Calculated properties

tetragonal GeP
functional: HSE06 hybrid DFT
theoretical VBM–CBM gap: 0.00 eV
observed: GeP (C2/m): band gap = 0.9 eV